At the PBEsol level, cuprous ferrite [#12] (+1.2% (001) biaxial strain) shows a volume of 11.1 Å³/atom. When unstrained CuFeO2 (R-3m) is measured, the volume is 11.41 Å³/atom (diffraction).
At the PBEsol level, Zn₂Ni₄Y₃ [#12] shows a volume of 16.6 Å³/atom.
According to HISS, In₂Pd₂AgNi [#156] has a volume of 16.2 Å³/atom.
At the PBEsol level, Bi₂Ba₂O₇ [#12] shows a volume of 21.4 Å³/atom.
At the r2SCAN level, Fe₅Mn₂Ti [#139] (external pressure of 2.5 GPa) (remark: doubtful: it relaxed to a cell whose proportions differ from the given one's by over 8%) shows a volume of 12.8 Å³/atom.
At the PBEsol level, pyrite-type palladium diselenide (external pressure of 2 GPa) shows a volume of 19.0 Å³/atom. In experiments on PdSe2 (Pbca) at ambient pressure, the volume is 21.20 Å³/atom (diffraction).
According to PET-OMat-S (machine-learned potential), RuPt2NiAl4 [Cmmm] (-1% biaxial strain in the (010) plane) has a volume of 13.6 Å³/atom.
At the rev-vdW-DF2 level, titanium diselenide [#186] shows a volume of 21.9 Å³/atom. In experiments on TiSe2 (P-3m1), the volume is 21.80 Å³/atom (diffraction).
At the LDA level, carbon dioxide [#62] (external pressure of 1 GPa) shows a volume of 11.7 Å³/atom. Experimentally, CO2 (Pa-3) at ambient pressure has a volume of 14.82 Å³/atom (150 K, diffraction).
According to EAM (force field), Au6CuAl2 [C2/m] (+1.2% biaxial strain in the (001) plane) has a volume of 16.8 Å³/atom.
According to PBEsol, Au₅Mo₃ [#65] (external pressure of 6 GPa) has a volume of 15.9 Å³/atom.
At the CHGNet 0.3.0 (machine-learned potential) level, AlMn₄Ti [#216] (-3% (111) biaxial strain) shows a volume of 12.1 Å³/atom.
At the HSE06+D3 level, C₁₄H₁₄F₂N₂OZn [#2] shows a volume of 9.5 Å³/atom.
According to r2SCAN, cadmium cyanamide [#166] has a volume of 13.3 Å³/atom. In the lab, CdCN2 (R-3m) shows a volume of 13.10 Å³/atom (diffraction).
At the BLYP level, half-Heusler zirconium nickel tin shows a volume of 20.2 Å³/atom. Measurements on ZrNiSn (F-43m) find a volume of 19.04 Å³/atom (diffraction).
At the EAM (force field) level, Cu₃WTi₄ [#123] (-3% (100) biaxial strain) shows a volume of 15.0 Å³/atom.